Computed values

orthorhombic HfTiCrN3 (Imm2) by r²SCAN+rVV10 → magnetic moment per atom 0.38 μB per atom
trigonal MoNbSe2S2 (P3m1) by PBE+D3(BJ) → D(E) averaged from about 0.4 eV below to about 0.4 eV above EF 0.390 states/eV per atom
triclinic Al4ZnMnTe8 (P1), Li_i^×, 28 atoms/cell by HSE → computed largest energy gap near the Fermi level 1.430 eV, computed electronic gap between occupied and empty levels 0.104 eV, net magnetic moment of the simulation cell (spin only) 9 μB, largest local magnetic moment (spin contribution) 4.330 μB
bcc Fe (Im-3m) by GGA-PBE → volume per atom 11.3 Å³/atom; vs observed: volume = 11.78 Å³/atom (298 K, diffraction)
monoclinic ordered Si0.5Ge2.5N4 (Pm), V_Ge^× (site 4 of 5), 42 atoms/cell by vdW-DF-cx → net magnetic moment of the simulation cell (spin only) 4 μB, largest local magnetic moment (spin contribution) 0.829 μB
orthorhombic WTaCN (Pmm2), Se_C, 1 out of 8 by r²SCAN → D(E) averaged from about 0.4 eV below to about 0.4 eV above EF 0.123 states/eV per atom
monoclinic ordered WS1.5Se0.5 (P2/m), 2D sheet, 1-layer slab by GLLB-SC → computed Eg 2.48 eV
Al6C3SeS2, (10-10) surface slab, thickness ≈ 10 Å, indexed as {11-20} in the underlying hexagonal cell by HSE06@PBE → E_vac − E_CBM 2.88 eV
monoclinic Cd2BiSbGa2S8 (C2) by GGA-PBEsol (remark: doubtful) → electron effective mass m* 0.49 m₀
ZrTiNbN3 (Imm2), (010) surface, 6.6 Å film by GGA-PBE → E_surf 1.27 J/m2
GaAlN2 (C222), neutral Ga-on-Al antisite, under -0.5% of biaxial strain in the (110) plane ({100} on the underlying cubic axes), 32-atom cell by HSE06@PBE → computed largest energy gap near the Fermi level 3.882 eV, computed electronic gap between occupied and empty levels 3.882 eV
(11-20)-oriented hexagonal AgCo surface (P-6m2), film thickness 8.1 Å by GGA-PBE → work function 4.17 eV